[r2SCAN] trigonal Bi2In2Au5Co [P3m1, No. 156], at 2 GPa (remark: doubtful): DOS near E_F (about ±0.2 eV) = 0.419 states/eV per atom
[LDA] tetragonal Ni2PdTa [P4/mmm, No. 123], same cell size and shape as TaFeNi2: DOS near E_F (about ±0.2 eV) = 1.522 states/eV per atom, mean carrier speed at the Fermi energy = 1.988 10⁵ m/s, maximum local spin moment = 0.000 μB
[rev-vdW-DF2] La2RhIn4Pb2 [I4/mmm]: DOS near E_F (about ±0.2 eV) = 0.469 states/eV per atom
[PBEsol] Cu2CoSn [F-43m]: DOS near E_F (about ±0.2 eV) = 0.683 states/eV per atom, mean carrier speed at the Fermi energy = 4.719 10⁵ m/s
[HSE06] orthorhombic Pt3Co [Cmmm, No. 65]: DOS near E_F (about ±0.2 eV) = 0.406 states/eV per atom, DOS spin polarization near E_F = 1.91 %, maximum local spin moment = 2.418 μB [experimental value: Pt3Co (Pm-3m): ordered moment 1.64 μB (for Co, polarized neutron diffraction)]
[HSE06] NiPd2Sn4 [Cm], -3% biaxial strain in the (010) plane: DOS near E_F (about ±0.2 eV) = 0.323 states/eV per atom
[PBEsol] cubic perovskite SrNbO3 [Pm-3m], -0.8% biaxial strain in the (111) plane: DOS near E_F (about ±0.2 eV) = 0.232 states/eV per atom, strain-induced change in total energy = 1.450 meV atom⁻¹, direction-averaged in-plane stress σ_ip (positive for tension) = -2.060 GPa
[LDA] B2 VRu [Pm-3m]: DOS near E_F (about ±0.2 eV) = 1.557 states/eV per atom, mean carrier speed at the Fermi energy = 3.130 10⁵ m/s, Voigt–Reuss–Hill shear modulus = 87.42 GPa, E_Hill = 238.3 GPa, C11 = 370.2 GPa, C12 = 249.0 GPa
[r2SCAN] Heusler Co2MnSi [Fm-3m, No. 225], biaxially strained by -2% in the (111) plane: DOS near E_F (about ±0.2 eV) = 0.269 states/eV per atom, mean carrier speed at the Fermi energy = 5.830 10⁵ m/s, DOS spin polarization near E_F = 99.51 %, maximum local spin moment = 3.110 μB, strain-induced change in total energy = 14.76 meV atom⁻¹, direction-averaged in-plane stress σ_ip (positive for tension) = -11.22 GPa [experimental value: unstrained Co2MnSi (Heusler, Fm-3m): ordered moment 3.57 μB (for Mn)]
[r2SCAN] hexagonal TiCsI3 [P6_3/mmc, No. 194], biaxially strained by +1% in the (10-10) plane: DOS near E_F (about ±0.2 eV) = 0.796 states/eV per atom, DOS spin polarization near E_F = 99.99 %, maximum local spin moment = 1.359 μB
[rSCAN] tetragonal GaAu4Ca5 [P4/mmm, No. 123] (remark: doubtful): DOS near E_F (about ±0.2 eV) = 0.649 states/eV per atom
[PBEsol] cubic Cu4NbMg [F-43m, No. 216]: DOS near E_F (about ±0.2 eV) = 0.814 states/eV per atom